Within r²SCAN, LiSc2TaO6 (space group P21/c) is found to have a lowest zone-center optical phonon frequency (negative if imaginary) of 45.81 cm-1, a direction-averaged optical dielectric constant of 4.412 and a n_avg (long-wavelength limit, mean over directions) of 2.100.
Mo₂Mn₃Si (space group R3̄m, no. 166) (lattice parameters set to Nb₂Mn₃Si values) was studied in WC, where its DOS within ~0.2 eV of E_F equals 0.951 states/eV per atom, its spin polarization around the Fermi energy equals 45.82 % and its largest local spin magnetic moment μ_spin equals 1.613 μ_B.
RbCuSe (space group I4/mmm, no. 139) was studied in r²SCAN, where its formation energy from the elements equals -0.7 eV atom⁻¹.
Within GGA-PBEsol, Ti₂Os (space group P3̄m1, no. 164) is found to have a C13 of 155.8 GPa, a C33 of 277.0 GPa, a C44 of 88.32 GPa, a largest local spin magnetic moment μ_spin of 0.814 μ_B, a Voigt-Reuss-Hill Poisson ratio ν_VRH of 0.332 and a speed of sound (longitudinal, polycrystalline) of 5.354 km s⁻¹.
Sb₃AlSe₂S₂Te₂ (space group Cm, no. 8) was studied in TASK, where its average electron effective mass equals 0.38 m0.
Within GGA-PBEsol, Zr₂TiCu (space group P4₂/mmc, no. 131) is found to have a lowest zone-center optical phonon frequency (negative if imaginary) of 92.73 cm-1.
Within HSE, L12 Ni₃Ge (space group Pm3̄m, no. 221) (under uniaxial strain of +0.8% in the [111] direction) is found to have a calculated E_g of 0.0 eV.
zinc blende AlN (at a pressure of 1.5 GPa) was studied in DFT-LDA, where its cell volume per atom equals 10 Å^3/atom. In experiments on AlN (P63mc) at ambient pressure, the volume is 10.43 Å³/atom (diffraction).
Within HSE, AgNi2Co3 (space group P4/mmm) (remark: without LO-TO splitting) is found to have a maximum zone-center phonon frequency (no LO-TO splitting) of 276 cm-1.
Within HSE, LiPd₂Au₉ (space group P3̄m1, no. 164) is found to have a cell volume per atom of 17 Å^3/atom.
Within r2SCAN+D3(BJ), MgAl2O4 spinel (space group Fd-3m) (+1.2% uniaxial strain along [111]) (remark: without LO-TO splitting) is found to have a maximum zone-center phonon frequency (no LO-TO splitting) of 772 cm-1. Experimentally, unstrained MgAl2O4 (cubic spinel, Fd-3m) has a highest zone-centre phonon of 768 cm⁻¹ (single crystal, confocal Raman).
Sc2TiZn3 (space group Cmmm) was studied in HSE, where its magnetic moment per atom equals 0.2 μB/atom.
RuPt₃ (space group P4/mmm, no. 123) was studied in HSE, where its cell volume per atom equals 15 Å^3/atom.
Within GGA-PBEsol, NbMo₃Pd₈ (space group C2/m, no. 12) is found to have a DOS within ~0.4 eV of E_F of 0.628 states/eV per atom, a Hill-averaged shear modulus G_H of 108.0 GPa, a VRH-averaged elastic modulus E of 282.4 GPa, a Voigt-Reuss-Hill Poisson ratio ν_VRH of 0.307, a speed of sound (longitudinal, polycrystalline) of 5.783 km s⁻¹ and a speed of sound (shear waves, polycrystal) of 3.052 km s⁻¹.
VSe₂ (space group P6₃mc, no. 186) was studied in DFT-LDA, where its DOS within ~0.2 eV of E_F equals 0.787 states/eV per atom, its spin polarization around the Fermi energy equals -1.37 % and its largest local spin magnetic moment μ_spin equals 0.370 μ_B.
Sc4InAl (space group P-6m2) (+4.5% shear strain between [0001] and [1-100]) was studied in GGA-PBEsol, where its DOS within ~0.2 eV of E_F equals 1.368 states/eV per atom, its energy relative to the unstrained structure equals 6.444 meV/atom and its shear stress τ equals 2.127 GPa.
Within r²SCAN, RuSi (space group P21/c) is found to have a DOS within ~0.2 eV of E_F of 0.473 states/eV per atom.
GdHAt₂ (space group P6₃/mmc, no. 194) (lattice parameters set to LuHAt₂ values) was studied in MGGAC, where its largest local spin magnetic moment μ_spin equals 6.836 μ_B.
Within GGA-PBEsol, MgLaNS (space group P4/mmm, no. 123) is found to have a Hill-averaged shear modulus G_H of 57.03 GPa, a VRH-averaged elastic modulus E of 143.2 GPa, a C11 of 221.0 GPa, a C12 of 80.87 GPa and a C13 of 37.01 GPa.
A15 Ti₃Ir (+3.6% isotropic strain within the (001) plane) was studied in HSE (remark: without LO-TO splitting), where its maximum zone-center phonon frequency (no LO-TO splitting) equals 367 cm-1.
Within GGA-PBEsol, CsSbCl6 (space group R-3) (+2.4% biaxial strain in the (0001) plane, other dimensions held) is found to have a lowest zone-center optical phonon frequency (negative if imaginary) of 26.31 cm-1, a direction-averaged optical dielectric constant of 2.988, a n_avg (long-wavelength limit, mean over directions) of 1.729 and a birefringence Δn (n_e − n_o) of 0.048.
Within GGA-PBEsol, BaAgZnIn (space group R3m, no. 160) is found to have a cell volume per atom of 27 Å^3/atom.
Co₃Si₂ (space group R3̄m, no. 166) was studied in GGA-PBEsol, where its magnetic moment per atom equals 0.1 μB/atom.
Within r²SCAN, BaPdCuGa (space group R3m, no. 160) (+3% equibiaxial strain in (0001), other strain components zero) is found to have a DOS within ~0.2 eV of E_F of 0.564 states/eV per atom, a mean Fermi speed of 5.349 10⁵ m/s, an energy relative to the unstrained structure of 21.31 meV/atom and an average of the two in-plane principal stresses (tension taken as positive) of 4.634 GPa.